DFT results

- SrPtGa₂Si (I4mm, no. 107): PET-MAD-S 1.6 (machine-learned potential) Voigt–Reuss–Hill shear modulus 35.68 GPa, Young's modulus (Voigt–Reuss–Hill average) 92.64 GPa, stiffness matrix element C11 110.9 GPa, stiffness matrix element C12 43.78 GPa, stiffness matrix element C13 66.02 GPa, stiffness matrix element C33 125.1 GPa
- HgMoO₄ (C2/c, no. 15): PET-OMat-S (machine-learned potential) mean atomic volume 14.8 Å^3/atom [experiment: volume 13.58 Å³/atom (diffraction)]
- 1T-SnSe₂, +1.5% biaxial strain in the (10-10) plane: r2SCAN+D3(BJ) orientationally averaged effective hole mass (harmonic average) 1.223 mₑ, strain-induced change in total energy 2.450 meV per atom, ⟨σ∥⟩ (tension positive) 1.013 GPa
- KAlSe₂ (I4/mcm, no. 140), -2.4% biaxial strain in the (001) plane: HLE17 absorption edge at α = 10 μm⁻¹ 4.403 eV, optical reflectance for 589 nm light 13.97 %, index of refraction at 589 nm 2.194, 589 nm extinction coefficient 0.000, index of refraction at 193 nm 2.692, 193 nm extinction coefficient 1.621
- Li₂TiI₆ (P3̄1m, no. 162): CAM-B3LYP theoretical Eg^dir 4.583 eV
- TaPt₆Ga (P4/mmm, no. 123): HSE03 theoretical band gap Eg 0.00 eV
- Ru4GaGe3 (R3): SevenNet-l3i5 (machine-learned potential) ΔEf -0.30 eV/atom
- Nb₂CoIr (Pmn2₁, no. 31), -1.5% biaxial strain in the (010) plane: PBEsol mean atomic volume 14.9 Å^3/atom
- Sc6CuTeSe (P-62m): r2SCAN N(E) within ~0.4 eV of EF 1.012 states/eV per atom
- HfAlNbN₃ (P3m1, no. 156): PBEsol N(E) within ~0.2 eV of EF 0.180 states/eV per atom
- Ti₂Rh₄NiPd (Cmmm, no. 65): PBEsol mean atomic volume 13.4 Å^3/atom
- V₃Pd₇ (C2/m, no. 12), spins ferromagnetic: LDA (VWN) theoretical band gap Eg 0.00 eV
- C6H4BClF3PO2 (C2/c): r2SCAN+D3(BJ) ⟨d⟩ from the P site to its 2 NNs 1.727 Å
- NbAu (P4/mmm, no. 123), -1% biaxial strain in the (001) plane: HSE06 mean atomic volume 17.1 Å^3/atom
- ZrIrSi (P6̄2m, no. 189): r2SCAN lattice constant a 6.459 Å, lattice constant c 3.977 Å, theoretical density 10.80 g/cm^3, average nearest-neighbour interatomic distance 2.577 Å, shortest Ir nearest-neighbor distance 2.478 Å
- 1T-VSe₂ (P3̄m1, no. 164), at 0.5 GPa: rVV10 magnetic moment 0.26 Bohr magnetons per atom
- C₄O₂Se₄ (P2₁/c, no. 14), at 6 GPa: HSE06+D3 theoretical Eg^dir 3.223 eV
- In4SnC2Se (P-6m2): PBEsol N(E) within ~0.2 eV of EF 0.265 states/eV per atom
- Mn₃Se₄ (P6₃/m, no. 176): PET-OMat-S (machine-learned potential) Voigt–Reuss–Hill shear modulus 12.83 GPa, Young's modulus (Voigt–Reuss–Hill average) 31.28 GPa, stiffness matrix element C11 29.86 GPa, stiffness matrix element C12 4.40 GPa, stiffness matrix element C13 13.46 GPa, stiffness matrix element C33 60.31 GPa
- RbCoGaF₆ (P3̄1c, no. 163): MACE-MPA-0 (machine-learned potential) vt (polycrystal) 2.012 km s⁻¹, Debye temperature from elastic wave velocities 258.8 K
- Sc₃Ir₂Zn (P4/mmm, no. 123), on the lattice of Sc3Co2Zn: PBEsol bulk modulus 181 GPa
- Ga4Al4P5As3 (P3m1): vdW-DF3-opt1 theoretical Eg^dir 0.935 eV
- La2PdCdSb2O2 (P-4m2): BLYP N(E) within ~0.2 eV of EF 0.324 states/eV per atom
- AlNbO4 (P21212), -0.5% biaxial strain in the (100) plane: optPBE-vdW mean atomic volume 10.4 Å^3/atom